DFT results

r2SCAN+D3(BJ) gives a 2D sheet of ordered SnS1.5Se0.5 (C2/m) (2L) a computed smallest direct gap of 1.282 eV.

DFT (r2SCAN) gives the (11-20) surface of ordered AlP0.5Sb0.5 (P3m1) (14.3 Å thick) an electron affinity of 3.94 eV.

HSE06@PBE gives the (11-20) surface of α-GeTe (R3m) (8.4 Å thick) an ionization energy of 4.97 eV.

DFT (r2SCAN) predicts that a 2D sheet of Mo2Se2TeS has a computed band gap of 0.00 eV.

r2SCAN+D3(BJ)-ATM gives neutral Hg on the Se site (next to 4 Hg) in Cd3Hg2S3Se2 (R3m) (40-atom supercell, referenced to the pure elements) a formation energy of 2.07 eV.

PBEsol+D3(BJ) gives a neutral N vacancy defect in willemite-II Si3N4 (28-atom host supercell) a net spin moment of the cell of 1 μB and a largest spin moment on one atom of 0.192 μB.

DFT (PBEsol) predicts that Hf4Nb2CN5 (P-3m1) has a formation energy of -1.56 eV/atom.

DFT (PBEsol) predicts that the (11-20) surface of PbGe (P3m1) (3.9 Å thick) has a mean distance to the nearest neighbour of 2.769 Å, a distance between the film's outermost nuclei of 3.847 Å and a shortest distance between two atoms of 2.619 Å.

PBE+U+D3(BJ) predicts that the (110) surface of Na3Cu2F5 (I4/mmm) (9.5 Å thick) has a computed band gap of 1.16 eV.

HSE06@PBE gives ordered Ge0.25Si0.75O2 (Cmmm) a computed smallest direct gap of 5.553 eV.

DFT (PBE) predicts that Sn2SiGeO8 (Immm) has a mean distance from Ge to its 6 nearest neighbours of 1.945 Å.

DFT (PBE) predicts that InAlO3 (R3c) has a lattice constant a of 5.197 Å, a lattice constant c of 13.52 Å, a density of 5.981 g/cm³, a mean distance to the nearest neighbour of 1.950 Å and a shortest distance between two atoms of 1.906 Å.

DFT (PBE) gives a (11-20) surface slab of ordered Mg0.5Zn0.5Se (about 8 Å thick, with oxygen in place of the outermost selenium) an ionization energy of 5.70 eV.

DFT-LDA gives a substitutional Br impurity at the Se site (site 3 of 3) in TiMo3Se3Te5 (P3m1) (1/9 substitution) a density of states within about 0.4 eV of the Fermi level of 0.342 states/eV per atom.

In experiments on Sn2S3 (Pnma), a = 8.864, b = 3.747, c = 14.02 Å (diffraction, on the paper's own axes) and the density is 4.87 g/cm³ (ottemannite, synthetic). DFT (PBEsol) predicts that ottemannite Sn2S3 (Pnma) has a lattice constant a of 8.775 Å, a lattice constant b of 3.780 Å, a lattice constant c of 13.79 Å, a density of 4.843 g/cm³, a mean distance to the nearest neighbour of 2.562 Å and a shortest distance between two atoms of 2.501 Å.

DFT (PBE) predicts that the (001) surface of MnFeO2 (I41/amd) (8.9 Å thick) has a computed band gap of 0.00 eV.

DFT (r2SCAN) gives the (11-20) surface of Mo3CrN4 (P-6m2) (7.0 Å film) (remark: doubtful) a surface energy of 2.47 J/m2.

DFT (PBEsol) predicts that a substitutional Ge impurity at the As site in ThCr2Si2-type BaRu2As2 (1/10 substitution) (remark: doubtful: it includes the strain energy of another functional's geometry) has a substitution energy of 0.56 eV.

DFT (PBE) predicts that the (11-20) surface of InGaAsSb (R3m) (4.4 Å thick) has a mean distance to the nearest neighbour of 2.562 Å, a distance between the film's outermost nuclei of 3.188 Å and a shortest distance between two atoms of 2.441 Å.

PET-OMat-S (machine-learned potential) predicts that CrTaO4 (Cmmm) has a volume of 11.3 Å³/atom.

DFT (PBE) predicts that a neutral F vacancy in Cu2NF (P-4m2) (32-atom cell) has a mean outward shift of the defect site's first shell of neighbours of -0.044 Å and a largest shift of a host atom of 0.206 Å.

SevenNet-0 (machine-learned potential) predicts that a substitutional Ga impurity at the Cd site in ordered Mg0.5Cd0.5S (R-3m) (1/7 substitution) has a substitution energy of 0.46 eV.

HSE06@PBE gives Cs2SnBr3Cl3 (Fmm2) a computed band gap of 2.78 eV.

HSEsol predicts that a (110) surface slab of TiO2 (about 12 Å thick, with selenium in place of the outermost oxygen) has a computed band gap of 0.00 eV.

DFT (PBEsol) predicts that the (010) surface of AlBN2 (Pmc21) (10.1 Å thick) (remark: doubtful: it includes the strain energy of another functional's geometry) has a surface energy of 2.92 J/m2.

In the lab, bulk Rh (Fm-3m) shows a band gap of 0 eV (a metal, no gap). WC gives the (111) surface of face-centered cubic Rh (4.4 Å thick) a computed band gap of 0.00 eV.

DFT (PBE) gives a neutral H vacancy defect in Y2H6P3F3 (P321) (42-atom host supercell) a mean outward shift of the defect site's first shell of neighbours of 0.141 Å and a largest shift of a host atom of 0.468 Å.

PBE+D4 gives neutral Te on the Sb site (site 2 of 5) in BiSb5Se3Te6 (P1) (30-atom supercell, referenced to the pure elements) (remark: doubtful: it includes the strain energy of another functional's geometry) a formation energy of 0.90 eV.

PBE+D3(BJ) predicts that ilmenite CdSnO3 has a formation energy of -1.49 eV/atom.

DFT (r2SCAN) predicts that Fe3Cu (Pm-3m) (remark: doubtful: it includes the strain energy of another functional's geometry) has an energy of mixing from Fe and Cu in the Fm-3m structure of -396.1 meV/atom.

DFT (r2SCAN) gives Ta5NbO15 (P1) a density of 7.652 g/cm³, a mean distance to the nearest neighbour of 1.930 Å, a lattice constant a of 6.975 Å, a lattice constant b of 7.152 Å, a lattice constant c of 7.228 Å and a mean distance from Ta to its 5 nearest neighbours of 1.973 Å.

DFT-LDA predicts that the (010) surface of MgZn3O4 (Cm) (4.9 Å film) has an ionization energy of 6.10 eV.